Computed values

Formula & Symmetry & Case & experimental value & Theory & Result \\
\hline
KVN2 & #227 & - & - & DFT (LDA) & theoretical direct gap Eg,dir 0.539 eV \\
MgHg2Zn3Te6 & #25 & - & - & DFT-HSE06 & theoretical direct gap Eg,dir 1.313 eV; direction-averaged hole mass mh (harmonic mean) 0.246 mₑ \\
Na6Fe2O5 & #8 & - & - & SOGGA & theoretical direct gap Eg,dir 1.131 eV \\
Li2CdSi & #216 & cell parameters taken from Li2ZnSi & - & DFT-r2SCAN & theoretical direct gap Eg,dir 1.282 eV \\
LiLa2CuO2S2 & #115 & - & - & DFT-HSE06 & theoretical direct gap Eg,dir 3.402 eV; direction-averaged hole mass mh (harmonic mean) 0.767 mₑ \\
beta-CuGaO2 & - & uniaxial strain ∥ [001]: -2.4%, transverse dimensions constant & CuGaO2 (Pna21): optical gap = 1.47 eV (at an unstated temperature, by diffuse reflectance, on a powder) & DFT-HSE06 & theoretical direct gap Eg,dir 1.301 eV; median optical transition energy E_med 6.886 eV \\
Pb3SnSeTe2S & Pmm2 & +1.6% biaxial strain in the (001) plane & - & DFT-HSE06 & theoretical direct gap Eg,dir 0.492 eV; strain energy 4.449 meV per atom; half-trace of the in-plane stress tensor (compression negative) 1.388 GPa \\
C14H10Br2 & #14 & under 0.5 GPa & - & HSE06+D3 & theoretical direct gap Eg,dir 4.582 eV; direction-averaged hole mass mh (harmonic mean) 4.662 mₑ \\
Sn3SeTe2 & P-3m1 & - & - & Hartree-Fock & theoretical direct gap Eg,dir 3.889 eV \\
Sb4Ta2O11 & P-1 & +3% biaxial strain in the (001) plane, other dimensions held & - & DFT-HSE06 & theoretical direct gap Eg,dir 3.870 eV \\
Na2SiAsP & #46 & - & - & HSE12s & theoretical direct gap Eg,dir 1.779 eV \\
CdZnPbSe4 & #82 & cell parameters taken from CdZnSnSe4 & - & DFT-HSE06 & theoretical direct gap Eg,dir 1.102 eV; direction-averaged hole mass mh (harmonic mean) 0.260 mₑ \\
CuAgAsO3 & #7 & - & - & BEEF-vdW & theoretical direct gap Eg,dir 0.923 eV \\
MgGa2SSe3 & #1 & uniaxially strained by +2% along [001] & - & r²SCANh & theoretical direct gap Eg,dir 3.099 eV \\
Rb4HfSe4 & #121 & biaxial ε∥ = +1.5%, (001) plane & - & DFT-HSE06 & theoretical direct gap Eg,dir 3.042 eV; strain energy 1.573 meV per atom; half-trace of the in-plane stress tensor (compression negative) 0.338 GPa \\
Cs3Ag2I & P4/mmm & -1.5% uniaxial strain along [100] & - & DFT-HSE06 & theoretical direct gap Eg,dir 1.267 eV; strain energy 0.524 meV per atom; σ (uniaxial, tension positive) -0.219 GPa \\